Simulation summary

ordered Cd0.5Zn0.5Te (R-3m); DFT-PBEsol; volume 25 Å^3/atom
cubic strontium difluoride; SevenNet-l3i5 (machine-learned potential); volume 17 Å^3/atom [experiment: volume 16.26 Å³/atom (diffraction)]
Ba2FeNbO6 (P4/mmm), -0.8% biaxial strain in the (110) plane; LAK; magnetization M 0.5 μB per atom
Cd3STe2 (Cm), -1.2% biaxial strain in the (001) plane; PET-OMAD-S (machine-learned potential); volume 30 Å^3/atom
V2H (C2/m); DFT-r2SCAN; electronic density of states near the Fermi level (within about 0.2 eV) 0.705 states/eV per atom; mean Fermi speed 3.475 10⁵ m/s
ordered AlP0.5As0.5 (R3m), at 4 GPa; DFT-PBE; dilatation ΔV/V -4.732 %
zinc lead oxide (ZnPbO2) (P4mm), +1.6% uniaxial strain along [110]; DFT (LDA); calculated electronic band gap 1.5 eV
CuAlC2O6 (R-3), -0.75% biaxial strain in the (0001) plane; HSE03; calculated minimum vertical band gap 3.163 eV
ZrSSe (P3m1); r2SCAN+rVV10; calculated electronic band gap 0.9 eV [experiment: ZrSSe (alloy, P-3m1): band gap 1.32 eV (optical absorption)]
titanium tin sulfide (TiSnS4), atomically thin sheet, +2% biaxial strain in its plane; DFT-HSE06; ionisation energy 7.1 eV
Pb4SSe3 (Pmm2); vdW-DF-C09 (remark: doubtful; without LO-TO splitting); highest Γ-point phonon frequency 184 cm⁻¹
chromium iron carbide (Cr2Fe2C) (P4/mmm), -2% uniaxial strain along [001]; DFT-PBE (remark: doubtful); cell parameter a 3.692 Å; c lattice constant 3.758 Å; density 7.380 g cm⁻³; mean nearest-neighbor separation 2.006 Å; minimum first-shell distance around Cr 1.879 Å; maximum distance from Cr to its first-shell neighbors 2.634 Å
Zr3Si3N8 (R-3m), +1.5% uniaxial strain along [11-20], other dimensions held; DFT-PBEsol; mean nearest-neighbor separation 1.975 Å; minimum first-shell distance around Zr 2.019 Å; maximum distance from Zr to its first-shell neighbors 2.195 Å
IrPtGeSi (Pmn21); DFT-PBE; heat of formation -0.5 eV/atom
tetragonal BaTiO3 (P4mm), +2% uniaxial strain along [100]; SevenNet-l3i5 (machine-learned potential); volume 14 Å^3/atom [experiment: unstrained BaTiO3 (P4mm): volume 12.85 Å³/atom (diffraction)]
NbMoReWS8 (Pmm2), +2% biaxial strain in the (010) plane, other dimensions held; r2SCAN+D3(BJ); electronic density of states near the Fermi level (within about 0.4 eV) 0.305 states/eV per atom; elastic strain energy 10.88 meV atom⁻¹; mean in-plane stress σ∥ (positive = tensile) 4.957 GPa